DFT results

formula; symmetry; system; theory; average volume per atom [Å^3/atom]; experiment
KCoF3; P4/mmm; -; DFT (PBEsol); 13.1; KCoF3 (Pm-3m): volume = 13.49 Å³/atom (diffraction)
monoclinic InSe; C2/m; -; r2SCAN+D3(BJ); 26.9; -
Co5Pd3; Pm; -0.5% biaxial strain in the (100) plane; DFT (PBEsol); 12.1; -
Ta2O5; Pmm2; at 5 GPa; DFT-LDA; 11.9; Ta2O5 (Pmmm) at ambient pressure: volume = 12.73 Å³/atom (diffraction)
AgCu2Al; R-3m; pressure: 4.5 GPa; DFT-LDA; 12.8; -
ordered Cd0.25Zn0.75Se; R3m; -; DFT (PBEsol); 24.2; -
Co2Si-type Ni2Ge; -; biaxially strained by +1% in the (100) plane; DFT (PBE); 12.1; -
Sc2InN3; P-3m1; -; DFT (PBE); 11.9; -
ordered HfS0.5Se1.5; P3m1; biaxially strained by +1% in the (0001) plane; rev-vdW-DF2; 24.8; -
Ge7C; P-43m; -; DFT (PBEsol); 19.8; -
HfTaN2; P-6m2; uniaxial [0001] strain of +0.5%; DFT (PBEsol); 10.9; -
YSc2InN4; I-4m2; uniaxial [110] strain of +0.8%; DFT (PBEsol); 12.4; -
Pb4Se3Te; C2/m; +1.5% biaxial strain in the (100) plane; GFN1-xTB (tight binding); 27.1; -
Ruddlesden–Popper Li2La2Ti3O10; -; biaxially strained by -2% in the (110) plane; PET-OMat-S (machine-learned potential); 11.5; -
NbTi3Si2Ge2; Pmmm; -; DFT (PBE); 15.8; -
ordered ZnS0.8Se0.2; R3m; -; Stillinger-Weber (force field); 20.4; -
ZrGe3O8; C222; -; MACE-MPA-0 (machine-learned potential); 11.9; -
TaNbCN; P4/mmm; uniaxial [001] strain of +1.5%; DFT (PBE); 11.1; -
ordered MgS0.5Se0.5; R3m; -; PET-OMat-S (machine-learned potential); 25.0; -
ReSb4; P-1; +0.5% biaxial strain in the (100) plane; DFT (PBEsol); 26.2; -
ordered Sn0.5Ge0.5O2; P-421m; -; DFT (r2SCAN); 10.7; -
In2Sn; Fm-3m; -; DFT (PBEsol); 29.3; -
TiTeSe4; Cmmm; pressure: 1.5 GPa; PET-OMat-S (machine-learned potential); 26.2; -
KAlMo2O8; P-3m1; pressure: 3 GPa; DFT (PBEsol); 14.6; -